Computed values

Calculations on a vacancy of In next to interstitial H in InGaZnO4 (P2/m) (an ordered alloy) with HSE06 yield a charge-state transition level (-2/-1) referenced to the VBM of 1.24 eV and a charge-state transition level (-2/-1) under the CBM of 1.74 eV.
Calculations on monoclinic La8Cu7O19 (C2/c, No. 15) with r²SCAN yield a distance between the nearest copper and oxygen atoms of 1.88 angstrom and a distance between the nearest lanthanum and oxygen atoms of 2.35 angstrom.
Calculations on Li replacing Ca (Li_Ca) in orthorhombic CaPdP2O7 (Imma, No. 74) (under the most favorable growth conditions for the defect) with r2SCAN with HSE06 band edges yield a defect formation energy at mid-gap of 0.09 eV.
With r²SCAN, we obtain for the (110) face of Heusler Ni2ZrGa (Ni2ZrGa-terminated, with Ni2ZrGa beneath) a surface energy of 1.66 J/m².
Calculations on O vacancy in RbLiMoO4 (Cc) (site 4a at 0.12 0.06 0.78, in the growth that favours it most) with r2SCAN with HSE06 band edges yield a formation energy in the +2 charge state with the Fermi level at the valence band maximum of -4.27 eV, a formation energy in the +1 charge state with the Fermi level at the valence band maximum of -0.99 eV, a formation energy in the 0 charge state with the Fermi level at the valence band maximum of 2.04 eV and a formation energy in the -1 charge state with the Fermi level at the valence band maximum of 7.94 eV.
Calculations on Cl on S's site in HfP2S6 (Fdd2) (site 16b at 0.01 0.27 0.33) with HSE06 yield a charge-state transition level (-1/+1) referenced to the VBM of 1.51 eV and a charge-state transition level (-1/+1) under the CBM of 1.73 eV.
With r2SCAN+rVV10, we obtain for tetragonal CdAs2 (I4122, No. 98) an E_f of -0.13 eV/atom. In the lab, it shows a formation enthalpy of -17.5 kJ/mol, or -0.0605 eV/atom (tetragonal, 298 K).
Calculations on Ho replacing Te (Ho_Te) in orthorhombic ZnMoTeO6 (P21212, No. 18) (under the most favorable growth conditions for the defect) with r2SCAN+rVV10 with HSE06 band edges yield a defect formation energy at mid-gap of 1.84 eV.
Calculations on the (100) face of triclinic Ca5Ge3O11 (P-1, No. 2) (terminated by 2 O, with Ca (out of CaGe), Ge (out of CaGe) and 2 O beneath, from the bulk band edges) with r²SCAN yield an ionization potential (IP) of 6.25 eV.
With HSE06, we obtain for the (20-1) face of monoclinic Sr2FeRuO6 (C2/m, No. 12) (terminated by half a layer of Fe, with O beneath, from the bulk band edges) a conduction band minimum below the vacuum level of 2.59 eV.
With r²SCAN, we obtain for the (010) face of orthorhombic LaAgAs2 (Pbcm, No. 57) (terminated by half a layer of La, with 4 As beneath) a work function of 2.43 eV.
With r²SCAN, we obtain for the (11-23) face of trigonal Ti9O2N4 (P-3c1, No. 165) (terminated by half a layer of O2N4, with 9 Ti beneath) a work function of 3.86 eV.
Calculations on a Ga-on-Si antisite defect (Ga_Si) in tetragonal AgGaSiS4 (I-4, No. 82) with DD-RSH-CAM (remark: further charges may be stable) yield a charge-state transition level (0/+1) referenced to the VBM of 0.62 eV, a charge-state transition level (0/+1) under the CBM of 3.65 eV, a charge-state transition level (-1/0) referenced to the VBM of 0.75 eV and a charge-state transition level (-1/0) under the CBM of 3.53 eV.
Calculations on interstitial As in K2GeAs2 (Ibam) with HSE06 yield a charge-state transition level (0/+1) referenced to the VBM of 0.38 eV, a charge-state transition level (0/+1) under the CBM of 1.19 eV, a charge-state transition level (-1/0) referenced to the VBM of 0.81 eV and a charge-state transition level (-1/0) under the CBM of 0.77 eV.
Calculations on Si vacancy in orthorhombic SiP2 (Pbam) (site 4h at 0.19 0.77 0.5) with r2SCAN+rVV10 with HSE06 band edges yield a number of unpaired electrons in the +1 charge state of 1, a number of unpaired electrons in the 0 charge state of 0.00, a number of unpaired electrons in the -1 charge state of 1 and a number of unpaired electrons in the -2 charge state of 0.00.
With HSE06, we obtain for the (10-11) face of rhombohedral MgCrF6 (R-3, No. 148) (terminated by half a layer of Mg, with F beneath, from the bulk band edges) a conduction band minimum below the vacuum level of 7.60 eV.
Calculations on Gd replacing Al (Gd_Al) in 4H-AlN (2a (0, 0, 0)) with r2SCAN with HSE06 band edges yield a number of unpaired electrons outside 4f shells in charge state +1 of 1 and a number of unpaired electrons outside 4f shells in charge state 0 of 0.00.
Calculations on GeAt4O12 (P-1) with r²SCAN yield a distance between the nearest germanium and oxygen atoms of 1.89 angstrom and a distance between the nearest astatine and oxygen atoms of 1.91 angstrom.
Calculations on a La–Sc defect pair (La_Hf–Sc_Hf) in orthorhombic HfO2 (Pca21, No. 29) with HSE06 yield an Eb (energy released on pairing) for Fermi energy at mid-gap of -0.11 eV and an Eb (energy released on pairing) for Fermi energy at the conduction band edge of -0.11 eV.
Calculations on the (100) surface of Y3Rh2Si3 (Cmcm) (ending in Y3Rh2Si3 over Y3Rh2Si3) with r²SCAN yield a work function of 3.94 eV.
Calculations on a vacancy on the F sublattice (V_F) in cubic Sr2NF (Fd-3m, No. 227) with r2SCAN with HSE06 band edges yield a number of unpaired electrons in the +1 charge state of 0.00, a number of unpaired electrons in the 0 charge state of 1 and a number of unpaired electrons in the -1 charge state of 0.00.
Calculations on F replacing O (F_O) in monoclinic K2Si2O5 (Cc, No. 9) (4a site, fractional coordinates 0.4, 0.08, 0.22, growth limit where the defect forms most readily) with r2SCAN with HSE06 band edges yield a defect formation energy at mid-gap of -0.09 eV.
With r²SCAN, we obtain for NiAs-type CrSe a mean atomic volume of 19.2 Å^3/atom. When it is measured, the volume is 17.97 Å³/atom (diffraction).
With r2SCAN with HSE06 band edges, we obtain for N replacing O (N_O) in orthorhombic Zn3BeO4 (Pmn21, No. 31) (4b site (0.22, 0.68, 0.6)) a number of unpaired electrons in the +2 charge state of 1, a number of unpaired electrons in the +1 charge state of 2, a number of unpaired electrons in the 0 charge state of 1 and a number of unpaired electrons in the -1 charge state of 0.00.
Calculations on the (001) surface of Sc2WMn3 (C2/m) (ending in half a plane of Mn over Sc) with r²SCAN yield a work function of 3.02 eV.
With r2SCAN with HSE06 band edges, we obtain for a H self-interstitial (H_i) in trigonal Sr2MgH6 (P-3m1, No. 164) (in equilibrium with the competing phases the host would decompose into) a formation energy in the +1 charge state with the Fermi level at the valence band maximum of -0.52 eV and a formation energy in the -1 charge state with the Fermi level at the valence band maximum of 4.40 eV.
With r²SCAN, we obtain for the (100) surface of BaLa4Cu4FeO13 (P4/m) (ending in half a plane of Ba over CuO) a Ba surface-atom displacement along the outward normal, referenced to the slab center of -0.27 angstrom.
With r2SCAN+rVV10 with HSE06 band edges, we obtain for N on As's site in GeSi2As3 (C2/m) (site 4i at 0.33 0 0.33, in the growth that favours it most) a defect formation energy at mid-gap of 1.80 eV.
With HSE06, we obtain for the (01-12) face of rhombohedral GaRhF6 (R-3, No. 148) (F-terminated, with 2 F beneath, from the bulk band edges) a conduction band minimum below the vacuum level of 6.35 eV.
Calculations on the (100) surface of La2Mg4CoCu (Amm2) (ending in half a plane of LaCo over Mg) with r²SCAN yield a Co surface-atom displacement along the outward normal, referenced to the slab center of -2.02 angstrom and a La surface-atom displacement along the outward normal, referenced to the slab center of -0.32 angstrom.
Calculations on the (001) face of tetragonal LaCuOTe (P4/nmm, No. 129) (terminated by half a layer of Cu, with Te beneath, from the bulk band edges) with r²SCAN yield an ionization potential (IP) of 4.89 eV.
With r²SCAN, we obtain for the (100) face of monoclinic LaCuMgS3 (P21/m, No. 11) (S-terminated, with Mg beneath) a S surface-atom displacement along the outward normal, referenced to the slab center of -0.05 angstrom.